Calculated properties

crystal	space group	case	method	calculated bandgap [eV]	lab value
B1 PbTe	-	-	hybrid DFT (HSE06)	1.12	band gap = 0.19 eV (rock salt, 4 K, earlier experiment)
ordered WSe1.25S0.75	Cm, #8	-3.6% biaxial strain in the (100) plane	HSE06+D3(BJ)	1.45	-